At the r2SCAN level, In1 Mg1 Sb1 Sn1 [P4mm] (uniaxial [001] strain of +1.5%) shows an average lateral strain of -0.597 %.
At the r²SCAN+rVV10 level, Mo2SSe3 [P3m1] shows a cell volume per atom of 20.0 A^3/atom.
According to HSE06, CdZnGe2As4 [I-4] (+0.8% uniaxial strain along [001]) has a cell volume per atom of 24.1 A^3/atom.
According to r2SCAN, As1 Au1 N2 Ti4 [P-6m2] has a cell length a of 3.110 Å, a cell length c of 12.55 Å, a mass per unit volume of 7.764 g/cm^3 and an average nearest-neighbour interatomic distance of 2.257 Å.
According to HSEsol, Br2 H1 Tl1 [I4/mcm] has a calculated band gap E_g of 3.31 eV.
At the AM05 level, AlB2-type MnB2 (sheared by +2.25% between the [1-100] and [0001] axes) shows a density of states within about 0.4 eV of the Fermi energy of 0.276 states/eV per atom and a highest spin moment of any atom of 2.355 Bohr magnetons. In the lab, unstrained MnB2 (P6/mmm) shows an ordered moment of 2.6 μB (powder, for Mn, neutron diffraction).
At the r2SCAN level, scheelite-type BaWO4 (under uniaxial strain of -3.6% in the [001] direction, other dimensions fixed) shows an energy relative to the unstrained structure of 6.868 meV atom⁻¹ and a uniaxial stress (tension positive) of -3.289 GPa.
According to PBEsol, Al2 Co3 Se6 [R3] (parallel spin alignment) has a net spin moment of 0.41 μ_B/atom.
According to MACE-MPA-0 (machine-learned potential), Bi1 Ge1 La1 N2 O2 [P3m1] has a cell volume per atom of 18.0 A^3/atom.
According to MS1, In5 Lu1 Rh1 [P4/mmm] (remark: doubtful: it includes the strain energy of another functional's geometry) has an E_f of -0.45 eV/atom.
At the PET-OMat-S (machine-learned potential) level, Hg2 Mn4 S5 Se1 [P3m1] shows a G_H of 16.00 GPa, a Young's modulus (Voigt–Reuss–Hill average) of 43.74 GPa, a stiffness matrix element C11 of 74.92 GPa, a stiffness matrix element C12 of 44.18 GPa, a stiffness matrix element C13 of 41.91 GPa and a stiffness matrix element C33 of 86.13 GPa.
At the CAM-B3LYP level, F6 Ho1 Li1 Rb2 [Fm-3m] shows a net spin moment of 0.40 μ_B/atom.
According to r2SCAN, CsNaBi2Ti4O12 [Amm2] (-1% biaxial strain in the (001) plane) (remark: doubtful) has a harmonic average of the effective mass of holes over crystal directions of 1.485 m_e.
According to rMS-RPBEl, Au1 Sn1 [P21/m] has a density of states within about 0.2 eV of the Fermi energy of 0.404 states/eV per atom and an average electron speed at the Fermi level of 9.893 10⁵ m/s.
At the SG4 level, La2 O6 Sn1 Sr1 [R-3] (at the lattice parameters of CaLa2SnO6) shows a harmonic average of the effective mass of holes over crystal directions of 1.080 m_e.
According to PET-MAD-S 1.6+D3(BJ) (machine-learned potential), I6 Na2 Pd1 [R-3] has a B_0 of 17 GPa.
At the LDA level, Mo8 V1 [I4/mmm] shows a minimum optical phonon frequency ω_min at the Γ point (imaginary modes negative) of 149.4 cm-1.
According to r2SCAN, GaAlSe2 [I4/mcm] has a harmonic average of the effective mass of holes over crystal directions of 0.402 m_e.
According to PET-OMAD-S (machine-learned potential), O1 Pb1 [Fm-3m] (at the lattice parameters of BaO) has a B_0 of 31 GPa. In the lab, unstrained O1 Pb1 (phase not stated) shows a bulk modulus of 23.1 GPa.
According to PBEsol, Ca1 Ge1 Li2 [Fm-3m] has a B_0 of 40 GPa.
According to rev-vdW-DF2, Co1 F2 H4 O2 [C2/m] has an E_f of -1.30 eV/atom.
At the HSE06 level, Ag1 Ga3 Pd1 Rh1 Y3 [P-6] (uniaxial [11-20] strain of -0.75%) shows a density of states within about 0.2 eV of the Fermi energy of 0.663 states/eV per atom, an energy relative to the unstrained structure of 0.534 meV atom⁻¹ and a uniaxial stress (tension positive) of -0.365 GPa.
According to PBEsol, Al6 Co1 Cu3 Ni2 [Pm] (ε_biax = +4.5% in the (001) plane) has a density of states within about 0.4 eV of the Fermi energy of 0.356 states/eV per atom, a highest spin moment of any atom of 0.000 Bohr magnetons, an energy relative to the unstrained structure of 32.29 meV atom⁻¹ and an avg. in-plane stress (+ = tension) of 9.132 GPa.
At the r²SCAN-L level, Ge1 Hg1 O6 Te1 [P312] shows an average electron effective mass of 0.21 m_e.
At the HSE06 level, Ti2NbSiGe5 [C2] shows an E_f of -0.45 eV/atom.
According to MN12-SX, Mo1 Nb2 Re1 Se8 [P3m1] (ε_biax = -1% in the (0001) plane) has a calculated band gap E_g of 0.00 eV.
According to MACE-MPA-0 (machine-learned potential), Co4 Cr1 Ga3 [Pmmm] (remark: without LO-TO splitting) has a highest Γ-point phonon frequency of 257 cm-1.
According to PBEsol, Mn1 Pt5 Sb1 [P4/mmm] has an E_f of -0.31 eV/atom.
According to PET-OMat-S+D3(BJ) (machine-learned potential), TeAsBr [P3m1] (remark: without LO-TO splitting) has a highest Γ-point phonon frequency of 235 cm-1.
At the r2SCAN level, C1 Pb2 Si1 [R3m] (at p = 1 GPa) shows a cell volume per atom of 21.4 A^3/atom.
At the MACE-MPA-0 (machine-learned potential) level, 2H-CuGaO2 [P63/mmc] (uniaxial [0001] strain of +1%) shows an energy relative to the unstrained structure of 1.211 meV atom⁻¹ and a uniaxial stress (tension positive) of 3.381 GPa.
At the HSE06 level, O6 U1 V2 [C2/m] shows a net spin moment of 0.44 μ_B/atom.